Q: What does r²SCAN give for BaMoO3 in R-3m?
A: The bulk modulus K is 145 GPa.

Task: estimate the r2SCAN+rVV10 result for Mn₅TeCl₉ in P3̄m1.
Answer: bulk modulus K 24 GPa

Q: What does r²SCAN give for MnCoRhSi in F-43m?
A: The bulk modulus K is 223 GPa.

Task: estimate the r²SCAN result for ThGaSi in P-6m2.
Answer: bulk modulus K 106 GPa

Task: estimate the r²SCAN result for Ti2MnN in P63/mmc.
Answer: bulk modulus K 131 GPa

Task: estimate the r2SCAN+U result for Mg6Ti2O9 in C2/m.
Answer: bulk modulus K 165 GPa

Task: estimate the r²SCAN result for Mn₂CrSr₂P₂O₂ in I4/mmm.
Answer: bulk modulus K 74 GPa

Task: estimate the r²SCAN result for spinel magnesium scandium sulfide.
Answer: bulk modulus K 76 GPa

Task: estimate the r2SCAN+rVV10 result for Cu₄Y₃ErGe₄ in P3m1.
Answer: bulk modulus K 91 GPa

Q: What does r²SCAN give for calcium zirconium borate in R3̄?
A: The bulk modulus K is 123 GPa.

Q: What does r2SCAN+rVV10 give for Ba₄As₂Te in P4̄?
A: The bulk modulus K is 33 GPa.

Q: What does r2SCAN+rVV10 give for AlCdSbSe in Pca2₁?
A: The bulk modulus K is 52 GPa.

Task: estimate the r²SCAN result for GaNi₂MnMg₂ in C2.
Answer: bulk modulus K 94 GPa

Experimentally, VSe2 (1T trigonal, P-3m1) has a bulk modulus of 46.5 GPa (300 K, high-pressure powder x-ray diffraction).
Task: estimate the r2SCAN+D4 result for vanadium diselenide in Pa3̄.
Answer: bulk modulus K 80 GPa

Task: estimate the r²SCAN result for Ir₂FeMn₃ in Amm2.
Answer: bulk modulus K 168 GPa

Task: estimate the r²SCAN result for Al₂Ir₂Ba in I4/mmm.
Answer: bulk modulus K 108 GPa

Task: estimate the r²SCAN result for ScFe₃Li₂Te₆ in P3̄1m.
Answer: bulk modulus K 51 GPa

Q: What does r2SCAN+rVV10 give for MgZnGe2As4 in I-4?
A: The bulk modulus K is 66 GPa.

Task: estimate the r²SCAN result for OsMn₆Tc in Amm2.
Answer: bulk modulus K 129 GPa

Q: What does r²SCAN give for Ag₅Li₂F₁₂ in P1̄?
A: The bulk modulus K is 44 GPa.

Task: estimate the r²SCAN result for AlLiKRbF₆ in Pnma.
Answer: bulk modulus K 48 GPa

Q: What does r²SCAN give for MgCu₄O₅ in C2/c?
A: The bulk modulus K is 114 GPa.

Q: What does r2SCAN+rVV10 give for TeSe₅ in C2?
A: The bulk modulus K is 22 GPa.

Task: estimate the r²SCAN result for Ga2Ge2Te in I41/amd.
Answer: bulk modulus K 55 GPa

Task: estimate the r2SCAN+U+rVV10 result for CoSr₂O₃Br in P2₁/m.
Answer: bulk modulus K 54 GPa

Experimentally, Al2O3 (corundum, R-3c) has a bulk modulus of 253 GPa (adiabatic).
Q: What does r²SCAN give for alumina in Cc?
A: The bulk modulus K is 105 GPa.

When YBO3 (monoclinic pseudo-vaterite, C2/c) is measured, the bulk modulus is 164 GPa (high-pressure powder XRD).
Q: What does r²SCAN give for yttrium borate in Pnma?
A: The bulk modulus K is 61 GPa.

In experiments on ZrTiO4 (columbite-type (alpha-PbO2), disordered cations, Pbcn), the bulk modulus is 144 GPa (ceramic, 300 K, high-pressure x-ray diffraction).
Q: What does r²SCAN give for ZrTiO4 in P2/c?
A: The bulk modulus K is 192 GPa.

Q: What does GGA-PBEsol give for Ni₂Fe₃Si₃ in P6₃/mcm?
A: The bulk modulus K is 203 GPa.

As measured, Bi (R-3m) has a bulk modulus of 31.5 GPa (I).
Q: What does r2SCAN+rVV10 give for rhombohedral Bi in R-3m?
A: The bulk modulus K is 35 GPa.

Q: What does r2SCAN+rVV10 give for Cu₂MgAs₂ in P3̄m1?
A: The bulk modulus K is 84 GPa.

Task: estimate the r²SCAN result for Mn₃MgGe₂ in P4mm.
Answer: bulk modulus K 68 GPa